Pa2SnO6 (space group C2/c) / DFT-r2SCAN / B_0 114 GPa
lanthanum oxytelluride (space group I4/mmm) / DFT-r2SCAN / calculated band gap E_g 2.46 eV
NaLi11Cu5AuSn6 (space group P3m1) / r2SCAN+rVV10 / E_f -0.33 eV atom⁻¹
MgBeAl2Si2N6 (space group Pc) / DFT-r2SCAN / B_0 203 GPa
BiZn3O3F5 (space group Pmn21) / r2SCAN+rVV10 / net spin moment 0.00 μ_B/atom
phosphorus trioxide (space group P21) / r2SCAN+rVV10 / V/N 14.6 Å³/atom; vs experimental value: P2O3 (P21/m): volume = 16.60 Å³/atom (diffraction)
CaGa6 (space group P4/mmm) / DFT-r2SCAN / volumetric mass density 5.48 g/cm^3 / signed distance to the hull of all other phases (positive above) 14 meV/atom / energy of cohesion 3.02 eV atom⁻¹ / density of states at the Fermi energy 0.24 per eV per atom
Zn3WO6 (space group P-421m), (102) face / HSE06, as a correction to r2SCAN+rVV10 / ionisation energy calculated with HSE06 8.05 eV / EA (HSE06, most stable surface) 4.46 eV
CoAl3O6 (space group R3) / r2SCAN+U / E_f -2.83 eV atom⁻¹
Rh2TlAs2 (space group P4/nmm) / DFT-r2SCAN / B_0 73 GPa
Sc2O2Te (space group P21/m) / G0W0 with spin-orbit coupling / calculated band gap E_g 2.35 eV
Pd2Sc23Ga7O48 (space group P1) / DFT-HSE06 / V/N 11.4 Å³/atom
Zr13Nb6C18O2 (space group R-3m) / DFT-r2SCAN / E_f -1.09 eV atom⁻¹
ReCo8 (space group I4/mmm) / DFT-r2SCAN / B_0 217 GPa
Rb2HgSe2 (space group C2/m) / r2SCAN+rVV10 / modulus of rigidity 5 GPa / Young's modulus (Y) 12 GPa
YHf2N3 (space group P-3m1), (10-11) face / DFT-r2SCAN / WF 2.54 eV
LiCuAl (space group P-3m1), (0001) face / DFT-r2SCAN / γ_surf 1.23 J/m^2
SrGdO2F (space group Pnma), (120) face / DFT-r2SCAN / γ_surf 1.01 J/m^2
CsMgBeClF4 (space group R3m) / DFT-HSE06 / V/N 16.2 Å³/atom
Fe11B3 (space group Fm-3m) / DFT-r2SCAN / E_f -0.07 eV atom⁻¹
zinc peroxide (space group Pnnm) / DFT-HSE06 / calculated band gap E_g 3.72 eV; vs experimental value: ZnO2 (Pa-3): band gap = 4.6 eV (nanostructure, optical absorption)
Y4GaTe3 (space group P2/c), (10-1) face / DFT-r2SCAN (remark: on (10−1), N next to Y, H to Ga and Y) / r2SCAN E_act for NH3_ads dissociation 0.96 eV / E_TS for NH3 dissociation in r2SCAN -0.13 eV / r2SCAN energy of NH3 fragments coadsorbed on neighboring sites -1.12 eV
gallium nitride (space group Pbca) / DFT-r2SCAN / E_f -0.63 eV atom⁻¹; vs experimental value: GaN (P63mc): formation enthalpy = -37.7 kcal/mol (N2 equilibrium pressure)
ThSbSe (space group P4/nmm) / DFT-r2SCAN / V/N 26.9 Å³/atom
Sc5AgPb3 (space group P63/mcm) / DFT-r2SCAN / net spin moment 0.22 μ_B/atom
Rb3K3Sn2O3I4 (space group P-3m1) / r2SCAN+rVV10 / modulus of rigidity 15 GPa / Young's modulus (Y) 36 GPa
Mn5CoN2 (space group Cmmm), (010) face / DFT-r2SCAN / γ_surf 0.81 J/m^2
BaGe2Se5 (space group Fd-3m) / r2SCAN+rVV10 / net spin moment 0.00 μ_B/atom
W7Tc5Zn2Si22 (space group Cmmm) / DFT-PBEsol / net spin moment 0.00 μ_B/atom
Ni6Pd5Ge6 (space group I4/mmm), (001) surface / the study of adsorption in HSE06 (starting from r2SCAN's structures) / HSE06 adsorption energy of CO -0.04 eV
Ba2La8Al2O2N3 (space group P4/mmm) / DFT-r2SCAN / V/N 25.1 Å³/atom
Tl2Rh5O10 (space group P21/m) / DFT-r2SCAN / net spin moment 0.00 μ_B/atom